Formula, Space group, Case, Functional, Calculated direct band gap [eV], measured
CuBiS2, Pnma, -, DFT-PBE, 0.633, band gap = 1.65 eV (approximate value)
Sb2SSeTe, "R3m, #160", "+1.5% (0001) biaxial strain, out-of-plane dimension fixed", PBE+D3(BJ), 0.583, -
ZnSiN2, P3m1, -, HSE06@PBE, 2.232, -
GePS3, "Pc, #7", -, DFT-HSE06, 2.973, -
Mg3ZnO4, P2/m, -, DFT (LDA), 2.473, -
InGaAlSb3, "Imm2, #44", -, HSE06@PBE, 0.874, -
antiperovskite Ca3PbO, "Pm-3m, #221", [110] axis strained uniaxially by +2%, PBEsol0, 0.387, -
Sc3InN4, Pm-3m, at 5 GPa, DFT-HSE06, 1.731, -
LuAgH2F2, "R3m, #160", -, PBE0@PBE, 4.916, -
Sc2GaN3, "P-3m1, #164", -, GW (G₀W₀@PBE), 3.055, -
GaAlN2, "P3m1, #156", -, HSE06@PBE, 4.213, -
GeSi2O6, "C222, #21", -0.8% biaxial strain parallel to (010), HSE06@PBE, 6.420, -
InGa3Se3S, P3m1, at 2 GPa, HSE06@PBE, 1.433, -
WSSe, "P-6m2, #187", -, DFT (LDA), 0.382, "WSSe (alloy, P63/mmc): optical gap = 1.77 eV (1 layer, micro-photoluminescence peak)"
Cd2ZnS3, C2, +1% biaxial strain in the (001) plane, HSE06@PBE, 2.290, -
YTaO4, "P2_1/c, #14", -, r²SCAN+rVV10, 4.290, "YTaO4 (C2/c): optical gap = 5.0 eV (single crystal, absorption edge from Tauc plots of polarized transmittance)"